DFT results

tetragonal Hg2Pt in P4/mmm was studied in r2SCAN+rVV10, where its longitudinal speed of sound equals 3.16 km/s, its transverse speed of sound equals 1.43 km/s and its Debye temperature equals 168 K. In the lab, it shows a Debye temperature of 167 K (tetragonal, from two-phase Hg63Pt37 sample, Mössbauer recoil-free fraction). Within B3LYP, orthorhombic CsCu2I3 in Cmcm (remark: it relaxed far from the starting structure) is found to have a lattice constant a of 11.420 Å, a lattice constant b of 14.785 Å and a lattice constant c of 5.952 Å. Experiment gives it a = 10.505, b = 13.147, c = 6.072 Å (diffraction, on the paper's own axes). Y2Fe14B in P42/mnm was studied in BLYP, where its net magnetic moment equals 1.82 μB per atom. Experiment gives it a saturation moment per atom of 1.79 μB (tetragonal R2Fe14B, 77 K). Within BLYP, BaSm2CuO5 in Pnma is found to have a lattice constant a of 12.580 Å, a lattice constant b of 5.861 Å and a lattice constant c of 7.554 Å. As measured, it has a = 12.405, b = 5.744, c = 7.283 Å (diffraction, on the paper's own axes). Within B3LYP, wurtzite CdS in P63mc is found to have a highest phonon at Γ with LO-TO splitting of 287 cm⁻¹. Experimentally, CdS (P63mc) has a zone-centre LO phonon of 302 cm⁻¹ (hexagonal, 298 K). Within PBE+U, trigonal FeMo2O8Rb in P-3m1 is found to have a volume of 18.7 Å³ per atom. orpiment (As2S3) in P21/c was studied in HSE06 hybrid DFT, where its calculated band gap equals 3.13 eV. In experiments on it, the band gap is 2.5 eV (monoclinic). Within optB86b-vdW, cubic CaF3Rb in Pm-3m is found to have a bulk modulus of 53 GPa. As measured, it has a bulk modulus of 50.33 GPa (cubic perovskite, 298 K, adiabatic, from single-crystal elastic constants, ultrasonic pulse).